First-principles data

Calculations on Co1 Ni2 Sc3 [P4/mmm, #123] with SevenNet-0 (machine-learned potential) yield a volume per atom of 15.6 Å³/atom.

Calculations on Br1 Sb1 Se1 [Cmc2_1, #36] with rVV10 yield a volume per atom of 30.6 Å³/atom.

With PET-OMAD-S (machine-learned potential), we obtain for Au2 Ba1 Ca1 Zn1 [I-4m2, #119] a volume per atom of 25.4 Å³/atom.

With PET-OMat-S (machine-learned potential), we obtain for Nb2Rh [I4/mcm] a volume per atom of 17.4 Å³/atom.

With AM05, we obtain for Bi1 F6 K2 [P-3m1, #164] a volume per atom of 17.4 Å³/atom.

With DFT (PBEsol), we obtain for Ca2SiSe4 [Ama2] a volume per atom of 25.1 Å³/atom.

Calculations on Br1 Cs3 H2 [P-3m1, #164] with MACE-MPA-0 (machine-learned potential) yield a volume per atom of 37.4 Å³/atom.

When unstrained SnSe (Fm-3m) is measured, the volume is 27.27 Å³/atom (diffraction). With r2SCAN meta-GGA, we obtain for rock-salt SnSe (-1.5% uniaxial strain along [111]) a volume per atom of 27.1 Å³/atom.